| Crystal | Symmetry | Case | Theory | Remark | Result | observed |
|---|---|---|---|---|---|---|
| Li2MgSnTe4 | I-4 | - | r2SCAN | doubtful | average electron effective mass 0.61 m_e | - |
| AuKSe2O8 | No. 2 | - | WC | doubtful | average electron effective mass 4.52 m_e | - |
| InB3N4 | No. 38 | +0.75% biaxial strain in the (010) plane | GFN1-xTB (tight binding) | doubtful: it relaxed to a cell whose proportions differ from the given one's by over 8% | volume per atom 12.0 Å³ per atom | - |
| Ni2PdAsTe | No. 11 | - | HSE06 | - | theoretical E_gap 0.00 eV | - |
| ZrHf3O8 | No. 8 | - | HSE06 | - | formation energy per atom -3.60 eV per atom | - |
| SnInTi4C2 | No. 187 | - | WC | - | DOS within ~0.2 eV of EF 0.382 states/eV per atom | - |
| MnLa2O4 | No. 69 | - | CHGNet 0.3.0 (machine-learned potential) | - | volume per atom 14.7 Å³ per atom | - |
| InFeLu2 | No. 123 | on the lattice of Sc2FeIn | AM05 | - | DOS within ~0.2 eV of EF 0.486 states/eV per atom; Fermi velocity averaged over the Fermi surface 4.139 10⁵ m/s | - |
| Co3Ge2S2 | No. 166 | +6.75% shear strain between [0001] and [1-100] | PBEsol | - | mean NN distance 2.229 Å; d_min(Co–first shell) 2.113 Å; maximum distance from Co to its first-shell neighbors 2.154 Å | - |
| D022 Pt3V | - | spins ferromagnetic | TM | - | total magnetic moment per atom 0.17 Bohr magnetons per atom | Pt3V (I4/mmm): saturation moment per atom 0.025 μB (4.2 K, high-field magnetization to 150 kOe) |
| ZnCdMg2O4 | No. 6 | - | MACE-MPA-0+D3(BJ) (machine-learned potential) | - | formation energy per atom -2.08 eV per atom | - |
| Cu4AgDy | No. 216 | - | r2SCAN | - | DOS within ~0.2 eV of EF 1.399 states/eV per atom; spin polarisation in the vicinity of the Fermi level -58.96 %; maximum local spin moment 4.754 μ_B | - |